DFT results

| compound | space group | case | method | remark | ω_max(Γ) [cm-1] | experiment |
|---|---|---|---|---|---|---|
| InSc2N3 | P-3m1, #164 | biaxially strained by -1% in the (10-10) plane | DFT-PBEsol | without LO-TO splitting | 639 | - |
| wurtzite SiGe | P63mc | -4.5% uniaxial strain along [11-20], other dimensions held | PW91 | without LO-TO splitting | 420 | Si0.5Ge0.5 (diamond-type random alloy, Fd-3m): highest zone-centre phonon = 490 cm⁻¹ (film, 300 K, Raman scattering) |
| Ti | P6/mmm | +1% biaxial strain in the (10-10) plane | PET-OMAD-S (machine-learned potential) | without LO-TO splitting | 201 | - |
| half-Heusler SnNiHf | - | - | DFT-PBE | without LO-TO splitting | 219 | - |
| CuAsS2 | P-4m2 | - | PET-OMat-S (machine-learned potential) | without LO-TO splitting | 220 | - |
| ordered In0.5Al0.5Sb | Pmn21, #31 | biaxially strained by +1.5% in the (100) plane, cell otherwise fixed | SevenNet-l3i5 (machine-learned potential) | without LO-TO splitting | 248 | - |
| CoMgO2 | Pmn21, #31 | - | rigid-ion Morse (force field) | not the ground state; without LO-TO splitting | 615 | - |
| GaCuSTe | I212121, #24 | - | PET-OMAD-S (machine-learned potential) | without LO-TO splitting | 295 | - |
| BiSbSe3 | R3m | - | MACE-MPA-0+D3(BJ) (machine-learned potential) | without LO-TO splitting | 202 | - |
| ScIn2GaO6 | R3 | - | MACE-MPA-0 (machine-learned potential) | without LO-TO splitting | 598 | - |
| AlN | Fm-3m, #225 | biaxially strained by +2% in the (111) plane | DFT-PBEsol | without LO-TO splitting | 424 | AlN (F-43m): highest zone-centre phonon = 646 cm⁻¹ (film, infrared spectroscopic ellipsometry) |
| Fe2Co3Au3 | P-4m2 | - | EAM (force field) | without LO-TO splitting | 228 | - |
| ordered PbZr0.5Ti0.5O3 | P4/mmm, #123 | - | SevenNet-l3i5 (machine-learned potential) | without LO-TO splitting | 764 | - |
| SnSiO4 | I-4m2 | - | rigid-ion Morse (force field) | without LO-TO splitting | 874 | - |
| SnZnO2 | P4mm, #99 | - | SevenNet-l3i5+D3(BJ) (machine-learned potential) | without LO-TO splitting | 499 | - |
| ordered W0.5Mo0.5S1.5Te0.5 | P3m1, #156 | biaxially strained by -1.5% in the (0001) plane | PBE+D3(BJ) | without LO-TO splitting | 459 | - |